Al2B6Sc (space group P6/mmm); r2SCAN; net spin moment: 0.00 Bohr magnetons per atom
Y3Ta3OsIr4PtSb6 (space group Pmm2); r²SCAN with the gap of HSE06, with independent particles; film k at 365 nm: 2.86; thin-film refractive index (n) at λ = 365 nm: 3.85
O4PY (space group P2_1/c); r2SCAN; aa component of the lattice thermal conductivity tensor at 300 K (BTE with r2SCAN force constants): 3.92 W m⁻¹ K⁻¹; phonon thermal conductivity along b at 300 K from r²SCAN Boltzmann transport calculations: 3.84 W m⁻¹ K⁻¹; κ_L,c(300 K) from DFT (r2SCAN) + phonon BTE: 3.69 W m⁻¹ K⁻¹; MFP below which phonons contribute 50% of κ_lat at 300 K (r²SCAN, BTE): 15.5 nm; isotropic average of the lattice thermal conductivity tensor at 300 K without isotopic disorder (phonon Boltzmann equation, r2SCAN meta-GGA): 3.73 W m⁻¹ K⁻¹; four-phonon scattering fraction for heat-carrying modes at 300 K from the Boltzmann transport equation with r2SCAN: 9.3 % [lab value: O4PY (I41/amd): thermal conductivity = 12.02 W/(m K) (polycrystal, 98% dense, 293 K, from thermal diffusivity and specific heat)]
chalcopyrite LiInTe2 (space group I-42d); r²SCAN+rVV10; net spin moment: 0.00 Bohr magnetons per atom